Calculated properties

Task: estimate the PBE+D3(BJ) result for ZrTaTe$_2$S$_2$ (space group P2/m).
Answer: volume 23.5 Å³ per atom

Q: What does DFT-PBEsol give for AgZn$_7$ (space group P-6m2)?
A: The volume is 14.3 Å³ per atom.

Task: estimate the rev-vdW-DF2 result for Fe$_2$AsCl (space group P4mm).
Answer: volume 17.7 Å³ per atom

Task: estimate the MACE-MPA-0 (machine-learned potential) result for CuAu-type PtNi.
Answer: volume 13.4 Å³ per atom

Q: What does MACE-MPA-0 (machine-learned potential) give for Mo$_2$Ta (space group Fmmm)?
A: The volume is 16.5 Å³ per atom.

Task: estimate the MACE-MPA-0 (machine-learned potential) result for YLaO$_3$ (space group P3m1).
Answer: volume 15.3 Å³ per atom

Task: estimate the PET-MAD-S 1.6 (machine-learned potential) result for TiAs2 (space group Pnnm).
Answer: volume 17.3 Å³ per atom

In experiments on SiO2 (P3221), the volume is 12.54 Å³/atom (diffraction).
Task: estimate the rigid-ion Morse (force field) result for α-quartz SiO$_2$.
Answer: volume 12.7 Å³ per atom

Task: estimate the DFT-PBE result for BiInF$_4$ (space group P2$_1$).
Answer: volume 22.2 Å³ per atom

Task: estimate the SevenNet-0 (machine-learned potential) result for ordered SrZr$_{0.5}$Ti$_{0.5}$O$_3$ (space group I4/m).
Answer: volume 13.3 Å³ per atom

In experiments on Nb2O5 (C2/c), the volume is 11.91 Å³/atom (diffraction).
Q: What does MACE-MPA-0 (machine-learned potential) give for Nb$_2$O$_5$ (space group Pmmn)?
A: The volume is 14.7 Å³ per atom.

Q: What does DFT (LDA) give for GaLiCs$_2$H$_5$F (space group Cm)?
A: The volume is 14.9 Å³ per atom.